DFT results

CrUO4 (space group Pbcn) / r2SCAN+U / volume: 12.2 Å³/atom; vs experiment: volume 12.09 Å³/atom (diffraction)
Sr2CuSi3 (space group Fmmm) / r²SCAN / density: 3.96 g/cm³ / energy above competing phases: -78 meV/atom / cohesive energy: 4.13 eV/atom / states at Fermi level: 0.13 per eV per atom
cubic spinel In2ZnO4 / r2SCAN, harmonic / top of the phonon spectrum by r2SCAN: 596 cm⁻¹ / lowest phonon among the waves that double the cell (negative if imaginary) by r2SCAN: 72 cm⁻¹ / ratio of the lowest phonon gap's upper edge to its lower (1 if there is no gap) by r2SCAN: 1.1 / root-mean-square displacement of In along one axis at 0 K by r2SCAN: 0.0329 Å / mean frequency of In's vibrations by r2SCAN: 180 cm⁻¹ / mean force constant of In by r2SCAN: 288 N/m
CuCa2LiN2 (space group P42/mnm) / r2SCAN+rVV10 / bulk modulus: 84 GPa
ZnCa2Se2S (space group Cmc21) / Boltzmann equation in r2SCAN / share of the lattice thermal conductivity that is tunnelling between modes at 300 K by the Boltzmann equation in r2SCAN: 12.25 % / ratio of the lattice thermal conductivity in r2SCAN at 300 K in the best direction to that in the worst: 1.42 / lattice thermal conductivity in r2SCAN at 300 K in the worst direction: 1.56 W/(m K) / mean width of the phonons, as a share of their frequency, in r2SCAN at 300 K: 5.4 % / mean lattice thermal conductivity at 300 K by the Boltzmann equation in r2SCAN: 1.95 W/(m K)
BeTe (space group F-43m) / r2SCANh / calculated band gap: 2.83 eV; vs experiment: band gap 2.7 eV (zincblende)
BiInS2 (space group R-3m) / r²SCAN / bulk modulus: 40 GPa
BeGeN2 (space group Pna21) / TASK / calculated excess of the least direct gap over the band gap in TASK: 0.00 eV
NiCo2Ge2 (space group Pmma) / r²SCAN / density: 8.71 g/cm³ / energy above competing phases: 29 meV/atom / cohesive energy: 4.49 eV/atom / states at Fermi level: 0.46 per eV per atom
SnBeSb2 (space group I-42d) / phonons at Γ and the response to a field (r2SCAN+rVV10) / static permittivity, as AMSET was given it: 15.0 / polar phonon's effective energy: 17 meV
AlTi8 (space group I4/mmm) / r²SCAN / energy of formation: -0.08 eV/atom
Au3Ge (space group I4/mmm) / r²SCAN / net moment: 0.00 μB/atom
Pt3Hf (space group Pmmn) / r²SCAN / shear modulus: 91 GPa / Young's modulus: 243 GPa
AlZnAsS (space group R3m), temperature: 900, carriers: electrons, doping: 19 / r²SCAN / mobility of electrons at 900 K by AMSET along the second-best axis: 60 cm²/(V s) / share of polar phonons in the pure crystal's scattering of electrons at 900 K: 97 % / rate at which polar phonons scatter electrons in the pure crystal at 900 K: 116.5 per ps / mobility with 10¹⁹ electrons per cm³ at 900 K by AMSET: 50 cm²/(V s) / conductivity with 10¹⁹ electrons per cm³ at 900 K by AMSET: 80 S/cm / peak power factor with electrons at 900 K by AMSET along the best axis: 7.8 μW/(cm K²)
Rb2S3 (space group Cmc21) / GGA-PBEsol / least principal strain coefficient in a field along the polar axis: -3.59 pC/N / largest coupling of a shear thickness vibration: 1.4 % / largest transverse coefficient e31,f of a clamped film: 0.22 C/m² / largest harvesting figure e31,f²/ε: 0.8 GPa
Cu2HgSiS4 (space group Pmn21) / HSE / calculated least direct gap: 1.69 eV / calculated band gap with spin-orbit coupling: 1.69 eV / density: 5.14 g/cm³ / energy above competing phases: -30 meV/atom; vs experiment: density 5.2271 g/cm³ (orthorhombic, X-ray density)
HfBaN2 (space group P4/nmm) / perturbation theory (r2SCAN) / electronic permittivity, as AMSET was given it: 6.5
Ni2TiAl (space group Fm-3m) / r²SCAN / logarithmic mean energy of the phonons that couple in r2SCAN: 14.1 meV / London penetration depth without defects in r2SCAN: 58 nm / coherence length without defects in r2SCAN: 101 nm / spread of the superconducting gap over the Fermi surface in r2SCAN: 57 % / product of λ and the phonons' mean square energy in r2SCAN: 184 meV²
DyZn (space group Pm-3m), (110) surface / r²SCAN / work function: 3.57 eV
Al2Pd2La (space group P4/nmm), (110)-oriented surface / r²SCAN / surface energy: 1.38 J/m2
Cu3Pt3S8 (space group R-3m) / r²SCAN / energy of formation: -0.39 eV/atom
rock-salt InN (space group Fm-3m) / HSE / calculated least direct gap: 1.82 eV; vs experiment: InN (P63mc): band gap 0.7 eV (300 K, direct)
Ir2LaAs2 (space group P4/nmm) / GGA-PBEsol / shear modulus: 64 GPa / Young's modulus: 171 GPa
Hg2Yb (space group P6/mmm) / r²SCAN / density: 13.03 g/cm³ / energy above competing phases: -6 meV/atom